DFT results

| Crystal | Space group | System | Method | Remark | Result | measured |
|---|---|---|---|---|---|---|
| ordered In0.25Al0.75N | P3m1 | neutral vacant N site (VN) (site 2 of 4), 32-atom cell | PBE+D3(BJ) | doubtful: the moment doesn't fit the electron count, so bands are partly filled on this k-mesh | computed largest gap near E_F 1.097 eV; computed gap between the highest occupied and lowest unoccupied levels 0.000 eV | - |
| Hf3ZrO8 | I-42m | neutral O vacancy (next to 1 Hf and 1 Zr), 24-atom cell | HSE06@PBE | - | computed largest gap near E_F 3.486 eV; computed gap between the highest occupied and lowest unoccupied levels 2.109 eV | - |
| YAlO3 | Imma | - | HSE06+D3(BJ)-ATM | - | computed largest gap near E_F 6.017 eV; computed gap between the highest occupied and lowest unoccupied levels 6.017 eV | - |
| LiYNCl | R3m | neutral N vacancy, 28-atom cell | PBE | - | computed largest gap near E_F 1.478 eV; computed gap between the highest occupied and lowest unoccupied levels 0.159 eV | - |
| Y2ScAlN4 | R-3m | neutral Al-on-Sc antisite, 32-atom cell | LDA | - | computed largest gap near E_F 0.245 eV; computed gap between the highest occupied and lowest unoccupied levels 0.245 eV | - |
| GeSi5 | I-4m2 | - | r2SCAN | - | computed largest gap near E_F 0.746 eV; computed gap between the highest occupied and lowest unoccupied levels 0.746 eV | - |
| Al3AsP2 | P3m1 | substitutional Te on the P site (TeP) (site 1 of 2), 1 in 18 | HSEsol | - | computed largest gap near E_F 1.713 eV; largest single-site spin moment (m_max) 0.023 μB | - |
| In3GaSe3S | P3m1 | substitutional As on the S site (AsS), under -3% of biaxial strain in the (0001) plane (on the ordered crystal's own axes), 1 in 4 | r2SCAN+D3(BJ)-ATM | doubtful: the moment doesn't fit the electron count, so bands are partly filled on this k-mesh | computed largest gap near E_F 1.106 eV; computed gap between the highest occupied and lowest unoccupied levels 0.000 eV | - |
| β-Si3N4 | P63/m | substitutional O on the N site (ON) (site 1 of 2), 12.5% O | r2SCAN | - | computed largest gap near E_F 4.210 eV; computed gap between the highest occupied and lowest unoccupied levels 0.000 eV | undoped Si3N4 (c (cubic), Fd-3m): band gap 4.8 eV |
| ZrSnS2Se2 | - | neutral S-on-Se antisite in a sheet, 36-atom cell | r2SCAN | - | computed largest gap near E_F 0.321 eV; computed gap between the highest occupied and lowest unoccupied levels 0.321 eV | - |
| MgIn2S4 | I41/amd | substitutional Se on the S site (SeS), 1 in 16 | PBEsol | - | computed largest gap near E_F 1.555 eV; computed gap between the highest occupied and lowest unoccupied levels 1.555 eV | - |
| wurtzite AlP | P63mc | Sn substituting for Al, 5.56% Sn | PBE | - | computed largest gap near E_F 1.474 eV; computed gap between the highest occupied and lowest unoccupied levels 0.000 eV | undoped AlP (F-43m): band gap 2.5 eV (4 K, excitonic edge of the indirect gap) |
| Ba2CaMoO6 | I4/m | substitutional F on the O site (FO) (6-fold site), 16.7% F | BLYP | - | computed largest gap near E_F 2.307 eV; computed gap between the highest occupied and lowest unoccupied levels 0.000 eV | - |
| 2H-WSe2 | - | substitutional Cl on the Se site (ClSe), under +4.5% of biaxial strain in the (0001) plane, 1 in 16 | HSE06 | - | computed largest gap near E_F 0.357 eV; computed gap between the highest occupied and lowest unoccupied levels 0.000 eV; net magnetic moment of the simulation cell (spin only) 1 μB; largest single-site spin moment (m_max) 0.395 μB | undoped WSe2 (P63/mmc): band gap 1.2 eV (indirect) |
| ordered Cd0.5Zn0.5O | Pmn21 | neutral vacant Zn site (VZn), 32-atom cell | HSE06 | - | computed largest gap near E_F 1.167 eV; computed gap between the highest occupied and lowest unoccupied levels 0.108 eV; net magnetic moment of the simulation cell (spin only) 2 μB; largest single-site spin moment (m_max) 0.505 μB | - |
| tetragonal ZrO2 | - | neutral vacant O site (VO), 24-atom cell | PBE0 | - | computed largest gap near E_F 3.520 eV; computed gap between the highest occupied and lowest unoccupied levels 2.738 eV | undoped ZrO2 (tetragonal, P42/nmc): band gap 5.8 eV |